Calculated properties

* GdIr2 [P63/mmc]: DFT (r2SCAN) volume 18 Å3/atom [expt.: GdIr2 (Fd-3m): volume = 17.93 Å³/atom (diffraction)]
* monoclinic Cs2PdBiAs [P2_1/m]: DFT (r2SCAN) formation energy per atom -0.6 eV/atom
* hexagonal Pb2HgF6 [P-62m]: DFT (r2SCAN) ρ 9.33 g/cm3, E_compound − E_competing phases 15 meV per atom, atomization energy per atom 3.49 eV/atom
* hexagonal P3NF6 [P6_3/m]: r2SCAN+D4 formation energy per atom -2.0 eV/atom
* Cs2ZnCl2F2 [Pnma]: r2SCAN+rVV10 ρ 4.07 g/cm3, E_compound − E_competing phases 45 meV per atom, atomization energy per atom 3.53 eV/atom
* orthorhombic Ca2C3 [Pnnm]: DFT (r2SCAN) ρ 2.27 g/cm3, E_compound − E_competing phases 32 meV per atom, atomization energy per atom 5.65 eV/atom
* HgIF [P4/nmm]: r2SCAN+rVV10 volume 29 Å3/atom
* NaCl-type scandium monoantimonide, spin-unpolarized: DFT (r2SCAN) volume 25 Å3/atom [expt.: ScSb (Fm-3m): volume = 24.87 Å³/atom (diffraction)]
* monoclinic AlB3O6 (aluminium metaborate) [C2]: diffusion Monte Carlo on cohesion (with LDA's fixed nodes) diffusion Monte Carlo cohesive energy 6.61 eV/atom
* orthorhombic PdAu2In3 [Cmcm]: DFT (r2SCAN) calculated energy band gap 0.0 eV
* EuPb3 [Pm-3m]: DFT (PBE) volume 31 Å3/atom [expt.: volume = 29.74 Å³/atom (diffraction)]
* trigonal Li2SrMgP2 [P-3m1]: r2SCANh net spin moment 0.0 μB/atom
* tetragonal GeReF8 [P4/mmm]: r2SCAN+rVV10 formation energy per atom -2.3 eV/atom
* Ni4B3 [Pnma]: DFT (r2SCAN) rigidity modulus 118 GPa, modulus of elasticity in tension 310 GPa
* tetragonal Ac2MgO4 [I4/mmm]: hybrid DFT (HSE06) calculated energy band gap 3.9 eV
* SrU2O6 [P3112], no spin: DFT (r2SCAN) volume 13 Å3/atom
* YFe2O4 [P2/m]: r2SCAN+U maximum local magnetic moment 3.86 μ_B, Js 0.00 T, energy of the lowest non-ferromagnetic order relative to the ferromagnetic state -65.2 meV per magnetic atom
* LiN3 [C2/m]: DFT (r2SCAN) volume 11 Å3/atom
* Eu2Pd4PtAu [P4/mmm]: DFT (r2SCAN) (remark: the magnetic order is undecided) maximum local magnetic moment 6.53 μ_B, Js 0.00 T, Fermi-level spin polarization magnitude 0.0 %, energy of the lowest non-ferromagnetic order relative to the ferromagnetic state -3 meV per magnetic atom
* ZrNI [P-3m1]: r2SCAN+rVV10 volume 22 Å3/atom
* monoclinic NaTiTaO5 [P2_1/m]: DFT (r2SCAN) calculated smallest direct gap 3.65 eV
* tetragonal Zn4AlSbTe4 [I-4]: hybrid DFT (HSE06) calculated energy band gap 2.0 eV
* cubic Be3N2 (triberyllium dinitride) [Ia-3]: r2SCAN+rVV10 volume 7 Å3/atom [expt.: volume = 6.75 Å³/atom (diffraction)]
* monoclinic AlICl2 [C2/m]: r2SCAN+D4 ρ 2.70 g/cm3, E_compound − E_competing phases 50 meV per atom